Simulation summary

* GeBi2S2Te2 (space group R3m, rhombohedral): rev-vdW-DF2 volume 27.5 Å³/atom
* PbCu2O3 (space group Cmmm, orthorhombic): PET-OMat-S (machine-learned potential) modulus of rigidity (Hill average) 37.39 GPa, Hill Young's modulus EH 99.64 GPa, Poisson's ratio from the Hill-averaged bulk and shear moduli 0.333, speed of sound (longitudinal, polycrystalline) 4.447 km/s, transverse elastic wave velocity in the polycrystal 2.227 km/s, elastic Debye temperature θD 308.3 K
* naumannite (silver selenide), -1.5% biaxial strain in the (001) plane: r2SCAN first-shell Ag bond distance (max.) 3.677 Å, lattice strain Δd/d0 of the (001) planes 2.698 %
* Ge3S2Se (space group I4/mmm, tetragonal): PBEsol mass per unit volume 5.038 g/cc, mean nearest-neighbour distance 2.653 Å, lattice constant a 3.830 Å, c lattice constant 16.22 Å, average of the 6 shortest interatomic distances from the Ge site 2.707 Å
* rock-salt hafnium carbide, at 5 GPa: PBEsol (remark: without LO-TO splitting) highest phonon wavenumber at q = 0 (without LO–TO splitting) 470 cm-1
* NiSi (space group Pmmn), +1.2% uniaxial strain along [010]: MACE-MPA-0 (machine-learned potential) (remark: doubtful: it relaxed to a cell whose proportions differ from the given one's by over 8%) total energy per atom referenced to zero strain 0.486 meV/atom, uniaxial stress (tension positive) 1.108 GPa
* InAl2Sb3 (space group P3m1, trigonal), +1% uniaxial strain along [0001]: LDA computed Eg (direct) 0.434 eV
* silica (space group C2/c, monoclinic): LDA computed Eg (direct) 5.640 eV; vs experimental value: SiO2 (P42/mnm): optical gap 8.75 eV (single crystal, 290 K, optical absorption threshold)
* CdZn2O3 (space group Cm, monoclinic): HSE06@PBE computed Eg (direct) 1.566 eV
* Ni2AgSn (space group Fm-3m, cubic): PET-OMat-S (machine-learned potential) ΔEf -0.05 eV/atom
* Al2SeS, 2D sheet, +1% biaxial strain in its plane: HSE06@PBE (remark: doubtful) electron affinity 3.66 eV
* Li2CdMn3O8 (space group R-3m, rhombohedral), -3% biaxial strain in the (11-20) plane: PBE magnetic moment 0.64 μB/atom
* Ga4P3As (space group Pmm2, orthorhombic): GFN1-xTB (tight binding) softest optical mode frequency at q = 0 (negative if unstable) 68.77 cm-1
* MoSe2, sheet: PBEsol electron affinity 3.79 eV
* SnGeSTe (space group R3m, rhombohedral): PET-OMat-S (machine-learned potential) softest optical mode frequency at q = 0 (negative if unstable) 53.33 cm-1
* PtCoAl4 (space group P4/mmm, tetragonal): r2SCAN computed E_gap 0.00 eV
* V6CoNi6 (space group R-3m, rhombohedral): PBE ΔEf -0.13 eV/atom
* Pb2SeTe (space group P4mm, tetragonal), -1% uniaxial strain along [001]: GFN1-xTB (tight binding) (remark: without LO-TO splitting) highest phonon wavenumber at q = 0 (without LO–TO splitting) 146 cm-1
* CdZn3S3Se (space group R3m, rhombohedral): PBEsol bulk modulus 70 GPa
* Ti3CuAl2 (space group P2/m, monoclinic): MACE-MPA-0 (machine-learned potential) modulus of rigidity (Hill average) 55.70 GPa, Hill Young's modulus EH 144.3 GPa
* Ru4Ge3Si (space group R3, rhombohedral): PET-MAD-S 1.6 (machine-learned potential) bulk modulus 155 GPa
* Sr2HfSnO6 (space group I4/m, tetragonal): HSE06 computed Eg (direct) 5.994 eV
* TaNbAl4 (space group P2), on the lattice of TaNbSi4: PBEsol mean nearest-neighbour distance 2.669 Å, mean first-shell distance ⟨R⟩ for the Al site 2.860 Å
* La3Pt2 (space group R-3, rhombohedral): BLYP volume 29.6 Å³/atom